Computed values

MS1 gives Au$_{Si}$ in full-Heusler Co$_{2}$MnSi (12.5% Au-doped) an average DOS within approximately ±0.4 eV of the Fermi level of 0.398 states/eV per atom, a spin polarisation of the electronic states near the Fermi level of 51.19 %, a total spin moment per cell of 37.21 Bohr magnetons and a largest on-site spin moment of 3.081 Bohr magnetons.

DFT (r2SCAN) predicts that a neutral Bi-on-Sb antisite in Zr6BiSb in Pm-3 (32-atom cell) has an average DOS within approximately ±0.4 eV of the Fermi level of 1.234 states/eV per atom.

DFT (r2SCAN) predicts that IrCoSr$_{3}$O$_{6}$ in R$\bar{3}$c has an average DOS within approximately ±0.4 eV of the Fermi level of 0.383 states/eV per atom, a spin polarisation of the electronic states near the Fermi level of -84.78 % and a largest on-site spin moment of 2.710 Bohr magnetons. When it is measured, the ordered moment is 3.6 μB (for Co, 4 K, neutron powder diffraction).

DFT (PBEsol) gives La3ZrO in Pm-3m an average DOS within approximately ±0.4 eV of the Fermi level of 1.011 states/eV per atom.

DFT (r2SCAN) gives Sr6AlGaO2 in Fm-3m an average DOS within approximately ±0.4 eV of the Fermi level of 0.662 states/eV per atom, a Voigt–Reuss–Hill shear modulus of 22.48 GPa, an aggregate Young's modulus Y (VRH) of 57.53 GPa, a Poisson's ratio ν$_{H}$ in the Hill approximation of 0.279, a longitudinal wave velocity of the polycrystalline aggregate of 4.289 km s⁻¹ and a polycrystalline transverse sound velocity of 2.373 km s⁻¹.

DFT (PBEsol) predicts that Sn$_{6}$GaBa$_{2}$ in Fm$\bar{3}$m has an average DOS within approximately ±0.4 eV of the Fermi level of 0.529 states/eV per atom.

r2SCAN+D3(BJ)-ATM gives Na$_{Si}$ in Y$_{5}$Si$_{3}$ in P6$_{3}$/mcm (8.33% Na-doped) an average DOS within approximately ±0.4 eV of the Fermi level of 0.657 states/eV per atom.

DFT (r2SCAN) gives CuInAl in Ima2 an average DOS within approximately ±0.4 eV of the Fermi level of 0.332 states/eV per atom and a mixing energy relative to Al$_{2}$Cu and In$_{2}$Cu in the I4/mcm structure of 82.10 meV atom⁻¹.